DFT results

formula  symmetry  system  theory  remark  result  observed
RuNi  P4/mmm, tetragonal  -  revPBE  -  lowest zone-center optical phonon frequency (negative if imaginary) 171.2 cm^-1  -
V2LiO4  P21/m, monoclinic  -  PBEsol  doubtful: it includes the strain energy of another functional's geometry  enthalpy of formation -2.28 eV atom⁻¹  -
ordered Ba0.75Sr0.25Te  Pm-3m, cubic  +2% [110] uniaxial strain, lateral dimensions fixed  PBEsol  -  electron effective mass m* 0.36 mₑ  -
ordered Ga0.5Al0.5N  P3m1, trigonal  +2% [0001] uniaxial strain, lateral dimensions fixed  HSE06@PBE  -  calculated Eg 3.82 eV  -
delafossite AgTaN2  R-3m  -  PBE  doubtful  one-third of the trace of the high-frequency dielectric tensor 13.54; polarization-averaged long-wavelength refractive index 3.680  -
ordered ZnS0.2Se0.8  R3m, rhombohedral  -  PBEsol  -  electron effective mass m* 0.11 mₑ  -
SnHfS2Se2  P3m1, trigonal  (0001)-plane biaxial strain: -3.6%  mBJ  -  calculated minimum vertical band gap 1.552 eV  -
manganese phosphorus triselenide  R-3, rhombohedral  2 GPa  HSE06  -  total magnetic moment per atom 0.00 μ_B/atom  -
MgCdTe2  R3m  -  PBE+D3(BJ)  -  hole eff. mass (directional harmonic avg.) 0.366 mₑ  -
ordered PbS0.5Se0.5  P4/nmm, tetragonal  -  LDA  -  enthalpy of formation -0.56 eV atom⁻¹  -
In3AlSc2N6  P1, triclinic  7.5 GPa  SevenNet-0 (machine-learned potential)  -  mean atomic volume 13.9 A^3/atom  -
Ti2ZrBa3O9  P4mm, tetragonal  -  r2SCAN  -  enthalpy of formation -3.50 eV atom⁻¹  -
SrNbPS6  P312  -  SevenNet-0 (machine-learned potential)  -  enthalpy of formation -0.76 eV atom⁻¹  -
ordered Si0.5Ge0.5  Pmma, orthorhombic  -  WC  -  lowest zone-center optical phonon frequency (negative if imaginary) 90.24 cm^-1  -
In2Ni3S2 shandite  -  -  PBE  -  a 5.433 Å; unit-cell parameter c 13.64 Å; crystallographic density Dx 6.712 g cm⁻³; average nearest-neighbor distance ⟨dNN⟩ 2.332 Å  a = 5.37, c = 13.53 Å (shandite, 300 K, hexagonal setting, X-ray diffraction)
WGeSi  Cm, monoclinic  +1% [010] uniaxial strain  PBEsol  -  mean atomic volume 14.3 A^3/atom  -
ZrTi3O8  Cm  +3% shear strain between [001] and [010]  PBE  doubtful: the cells may differ in a second way, such as a distortion that only some of them made, so their differences needn't come from the stated change  average nearest-neighbor distance ⟨dNN⟩ 1.930 Å; distance from zirconium to the closest atom in its first coordination shell 2.018 Å; maximum first-shell Zr–neighbour separation r_max 2.192 Å  -
ordered ZnS0.5Se0.25Te0.25  P3m1, trigonal  P3m1-ordered, unlike-pair fraction 40%  Stillinger-Weber (force field)  -  mean atomic volume 23.0 A^3/atom  -
ZnMn6GeC2  P4/mmm, tetragonal  +1.5% [001] uniaxial strain  AM05  -  total magnetic moment per atom 0.78 μ_B/atom  -
VLaSe4  P-6m2, hexagonal  -  r2SCAN+rVV10  -  spin polarisation of the electronic states near the Fermi level 87.28 %; largest single-site spin moment (m_max) 2.190 μ_B  -
PtCoFe2  Pmm2, orthorhombic  -  PBE  -  maximum first-shell Co–neighbour separation r_max 2.983 Å  -
TaTi2C2Si  P3m1  -  PBEsol  -  mean atomic volume 12.1 A^3/atom  -
B6N5P  R3, rhombohedral  -  PBE  doubtful: it includes the strain energy of another functional's geometry  enthalpy of formation -0.72 eV atom⁻¹  -
YLuO3  P3m1  -3% biaxial strain in the (0001) plane, other dimensions held  PBE  -  calculated Eg 4.33 eV  -
ordered Sc0.25Ga0.25Al0.5N  Pm, monoclinic  -  MACE-MPA-0 (machine-learned potential)  -  bulk modulus B0 161 GPa  -
TiSi3O8  C2/m, monoclinic  -  revTPSS  -  enthalpy of formation -2.75 eV atom⁻¹  -
ordered Hf0.4Ti0.6N  C2/m, monoclinic  (001)-plane biaxial strain: -1.6%  PBEsol  -  maximum first-shell Ti–neighbour separation r_max 2.174 Å; strain perpendicular to the (001) plane 1.001 %  -
PdSnTe2S2  P2/m, monoclinic  -  PET-OMat-S (machine-learned potential)  -  bulk modulus B0 30 GPa  -
TiGe2O6  C2  -1% biaxial strain in the (010) plane  PBE  -  maximum first-shell Ge–neighbour separation r_max 1.773 Å; strain perpendicular to the (010) plane 0.374 %  -
Hf2Ta3V2C7  R3m  +2.4% biaxial strain in the (0001) plane, other dimensions held  MACE-MPA-0 (machine-learned potential)  -  E_strained − E_unstrained 27.63 meV atom⁻¹; mean in-plane stress σ∥ (positive = tensile) 15.99 GPa  -
ZrPtSSe3  -  2D form, in-plane εxx = εyy = +1.5%  PBE  -  calculated Eg 0.72 eV  -
SnCdO2  P4mm, tetragonal  at the lattice parameters of PbSnO2  rev-vdW-DF2  -  C11 39.15 GPa; C12 50.55 GPa; C13 -4.10 GPa; C33 11.86 GPa; C44 -21.72 GPa  -